Simulation summary

When monoclinic Ge$_3$Se$_4$ [No. 12] is calculated with r²SCAN+rVV10, the bulk modulus K is 56 GPa.
When the cubic MnSc$_2$Se$_4$ (100) surface [No. 227] is calculated with r²SCAN (remark: may be polar), the E$_{surf}$ is 0.68 J/m^2.
We ran r²SCAN on rhombohedral Ca$_4$N$_2$HBr [No. 166] and found that its formation energy from the elements is -1.29 eV atom⁻¹.
When orthorhombic ScAlSi [No. 63] is calculated with r²SCAN, the formation energy from the elements is -0.61 eV atom⁻¹.
When monoclinic Ba$_2$W$_2$N$_5$ [No. 14] is calculated with r²SCAN, the bulk modulus K is 66 GPa.
When cobalt at an interstitial site in orthorhombic Hf$_2$TiN [No. 71] is calculated with r²SCAN, the Co–host binding energy for a single guest atom is -2.10 eV, the V(host + one Co atom) − V(host) is 12.0 Å3 and the total magnetic moment of the cell with one extra Co atom relative to the pristine cell is 0.00 μB.
We ran r²SCAN+rVV10 on monoclinic BaSb$_2$ [No. 11] and found that its density is 5.96 g/cc, its formation energy ΔE$_{cp}$ relative to the most competing phases is -8 meV per atom, its cohesive energy per atom is 3.49 eV atom⁻¹ and its DOS at E$_F$ is 0.08 per eV per atom.
When zircon-type TmPO$_4$ is calculated with r²SCAN, the mean atomic volume is 11.5 Å3/atom. Experimentally, TmPO4 (I41/amd) has a volume of 11.62 Å³/atom (diffraction).
When tetragonal Cd$_2$GeSiP$_4$ [No. 82] is calculated with the study of doping limits (r²SCAN, against HSE06's band edges), the n-type doping limit below the CBM is 0.277 eV and the p-type pinning energy relative to the VBM is 0.03 eV.
We ran the study of adsorption in HSE06 (starting from r²SCAN's structures) on the monoclinic Cu$_6$ZnAl$_3$ (010) surface [No. 11] and found that its Cl adsorption energy (HSE06) is -0.903 eV.
We ran r²SCAN on the rhombohedral CdIn$_4$P$_4$Se (11$\bar{2}$0) surface [No. 160] and found that its ionization potential is 5.46 eV.
We ran GGA-PBEsol on the cubic Ta$_3$Rh (211) surface [No. 223] and found that its E$_{surf}$ is 3.00 J/m^2.